tetragonal Ni4Fe3Mn3 in P4/mmm, +1.2% uniaxial strain along [110] by DFT-PBEsol (remark: doubtful) -> lattice constant a 2.446 Å, lattice constant c 17.66 Å, density 8.909 g/cm³, mean distance to the nearest neighbour 2.439 Å, shortest distance from Fe to its first shell of neighbours 2.421 Å, longest distance from Fe to its first shell of neighbours 2.503 Å
trigonal ZrSi3C2Ge2 in P3m1, at 4 GPa by DFT-PBE -> lattice constant a 3.102 Å, lattice constant c 14.07 Å, density 4.882 g/cm³, mean distance to the nearest neighbour 2.131 Å, mean distance from the Zr site to its 4 nearest neighbours 2.795 Å
tetragonal Sc2O2Te in I4/mmm, +1% uniaxial strain along [001] by DFT-PBE -> lattice constant a 3.722 Å, lattice constant c 11.95 Å, density 5.004 g/cm³, mean distance to the nearest neighbour 2.346 Å, shortest distance from Sc to its first shell of neighbours 2.105 Å, longest distance from Sc to its first shell of neighbours 2.105 Å
hexagonal TiCo6SiGe5 in P6mm by DFT-PBEsol -> lattice constant a 4.933 Å, lattice constant c 7.633 Å, density 8.183 g/cm³, mean distance to the nearest neighbour 2.412 Å, shortest distance from Co to its first shell of neighbours 2.375 Å, longest distance from Co to its first shell of neighbours 2.564 Å
InBP2 in R3m, +2% biaxial strain in the (0001) plane by DFT-PBE -> lattice constant a 3.757 Å, lattice constant c 18.75 Å, density 4.077 g/cm³, mean distance to the nearest neighbour 2.149 Å, shortest distance from In to its first shell of neighbours 2.462 Å, longest distance from In to its first shell of neighbours 2.543 Å
rhombohedral ordered In0.25Ga0.75P in R3m by DFT-PBEsol -> lattice constant a 3.919 Å, lattice constant c 38.55 Å, density 4.352 g/cm³, mean distance to the nearest neighbour 2.371 Å, shortest distance from Ga to its first shell of neighbours 2.342 Å, longest distance from Ga to its first shell of neighbours 2.386 Å
monoclinic FeLiP2O7 in P21 by DFT-PBE (remark: not the ground state) -> lattice constant a 4.923 Å, lattice constant b 8.237 Å, lattice constant c 7.042 Å, density 2.906 g/cm³, mean distance to the nearest neighbour 1.613 Å, β of the conventional cell 108.7 °; vs experiment: a = 4.809, b = 8.057, c = 6.928 Å (neutron powder diffraction, on the paper's own axes)
TaSnSe4, sheet by DFT-PBEsol -> lattice constant a 3.614 Å, lattice constant b 6.717 Å, mean distance to the nearest neighbour 2.607 Å, height between the outermost atoms 3.123 Å, shortest distance from Ta to its first shell of neighbours 2.573 Å, longest distance from Ta to its first shell of neighbours 2.597 Å
tetragonal PdRuGe in P4/nmm, +3% biaxial strain in the (001) plane by DFT-PBE -> lattice constant a 3.968 Å, lattice constant c 6.086 Å, density 9.709 g/cm³, mean distance to the nearest neighbour 2.474 Å, shortest distance from Ge to its first shell of neighbours 2.459 Å, longest distance from Ge to its first shell of neighbours 2.864 Å
antifluorite Na2S in Fm-3m by DFT-PBE -> lattice constant a 6.561 Å, density 1.835 g/cm³, mean distance to the nearest neighbour 2.841 Å, shortest distance from Na to another atom 2.841 Å; vs experiment: a = 6.539 Å (antifluorite), density 1.86 g/cm³ (298 K)
CrO3 in Ama2, -3.6% biaxial strain in the (001) plane by PBE+D3(BJ) -> lattice constant a 5.542 Å, lattice constant b 8.174 Å, lattice constant c 4.918 Å, density 2.982 g/cm³, mean distance to the nearest neighbour 1.624 Å, shortest distance from O to its first shell of neighbours 1.581 Å; vs experiment: CrO3 (Ama2): a = 5.743, b = 8.557, c = 4.789 Å (diffraction, on the paper's own axes); unstrained CrO3 (orthorhombic, Ama2): density 2.81 g/cm³
trigonal VTiHfN3 in P3m1 by DFT-r2SCAN -> lattice constant a 3.070 Å, lattice constant c 7.322 Å, density 8.873 g/cm³, mean distance to the nearest neighbour 2.134 Å